Calculated properties

AlGaAsSb in Cm
functional: PBE
hole mass (harmonic mean over directions): 0.105 m_e

Ru3CoSi8 in Pm-3m
functional: SevenNet-l3i5 (machine-learned potential)
remark: without LO-TO splitting
highest zone-center phonon frequency: 368 cm⁻¹

TlBGaAl2As5 in R3m
functional: PET-OMat-S (machine-learned potential)
bulk modulus: 63 GPa

demicheleite-(I) (BiSI), ε_[100] = -1.5%, uniaxial
functional: rev-vdW-DF2
volume: 30 Å³ per atom
experiment: unstrained BiSI (Pnma): volume = 29.62 Å³/atom (diffraction)

AlScMgO4 in R3m, (0001) biaxial strain, ε = +1.5%
functional: rigid-ion Morse (force field)
energy relative to the unstrained cell: 4.182 meV/atom
mean in-plane stress, positive in tension: 4.058 GPa

AlNi2W in Fm-3m, 12 GPa
functional: EAM (force field)
volume: 13 Å³ per atom

HfTi2VO8 in P-4m2, +3.6% biaxial strain in the (001) plane
functional: PET-OMat-S (machine-learned potential)
volume: 13 Å³ per atom

GeS, sheet, +2.4% uniaxial strain in its plane, at right angles to a shortest lattice vector, other dimensions held
functional: PBE
electron affinity: 3.3 eV